DFT results

Task: estimate the PET-OMat-S+D3(BJ) (machine-learned potential) result for Cd6Be2Se5Te3 [P3m1].
Answer: volume 28 Å³ per atom

Q: What does MACE-MPA-0 (machine-learned potential) give for MnCo2CuN [P4/mmm]?
A: The volume is 11 Å³ per atom.

Q: What does DFT (r2SCAN) give for InGa3PAs3 [R3m] (+2% uniaxial strain along [1-100])?
A: The volume is 24 Å³ per atom.

Task: estimate the DFT (r2SCAN) result for K2SrSnTe4 [I-42m] (-1.5% uniaxial strain along [100]).
Answer: volume 37 Å³ per atom

Q: What does SOGGA give for zinc diphosphide [I4122]?
A: The volume is 18 Å³ per atom.
In experiments on ZnP2 (P43212), the volume is 19.82 Å³/atom (diffraction).

Task: estimate the DFT (LDA) result for MgTiNi2 [Fm-3m].
Answer: volume 13 Å³ per atom

Task: estimate the HISS result for MoAl2 [Pmmn].
Answer: volume 15 Å³ per atom

Q: What does GFN1-xTB (tight binding) give for In2AlP2As [P3m1] (-4.5% biaxial strain in the (0001) plane)?
A: The volume is 23 Å³ per atom.

Q: What does PET-OMAD-S (machine-learned potential) give for Al2B4N5Sb [R3]?
A: The volume is 10 Å³ per atom.

Q: What does DFT (r2SCAN) give for In3GaAl2Sb6 [Cm]?
A: The volume is 32 Å³ per atom.

Task: estimate the DFT (r2SCAN) result for K2PbZrTe4 [P2/m].
Answer: volume 36 Å³ per atom

Task: estimate the hybrid DFT (HSE06) result for silver indium selenide [C2/m].
Answer: volume 28 Å³ per atom
When AgInSe2 (I-42d) is measured, the volume is 27.27 Å³/atom (diffraction).

Task: estimate the DFT (r2SCAN) result for bismuth oxyselenide [I4/mmm].
Answer: volume 19 Å³ per atom
Measurements on it find a volume of 18.49 Å³/atom (diffraction).

Task: estimate the MACE-MPA-0 (machine-learned potential) result for RuAl2 [I4/mmm] (-0.75% uniaxial strain along [110]).
Answer: volume 14 Å³ per atom

Task: estimate the r2SCAN+D3(BJ) result for In3GaSe2S2 [R3m] (-1.5% uniaxial strain along [11-20]).
Answer: volume 26 Å³ per atom

Q: What does optB88-vdW give for Ge7S2Se2Te3 [C2/m]?
A: The volume is 25 Å³ per atom.

Q: What does WC give for SrYNO [P4/mmm]?
A: The volume is 16 Å³ per atom.

Task: estimate the DFT (PBEsol) result for Ag2HgGeTe2S2 [C2].
Answer: volume 26 Å³ per atom

Task: estimate the r2SCAN+D3(BJ) result for MgYPdAg [F-43m].
Answer: volume 20 Å³ per atom

Q: What does DFT (PBEsol) give for Y5Pb2O12 [C2/m]?
A: The volume is 14 Å³ per atom.

Q: What does DFT (PBEsol) give for Hf2Ta2CN3 [P3m1]?
A: The volume is 11 Å³ per atom.

Task: estimate the DFT (r2SCAN) result for GaAlS3 [Cc].
Answer: volume 22 Å³ per atom

Task: estimate the MACE-MPA-0 (machine-learned potential) result for ZrSi2-type hafnium digermanide.
Answer: volume 18 Å³ per atom
In the lab, it shows a volume of 18.03 Å³/atom (diffraction).

Q: What does PET-OMat-S (machine-learned potential) give for Ta2ZrC3 [P4/nmm]?
A: The volume is 12 Å³ per atom.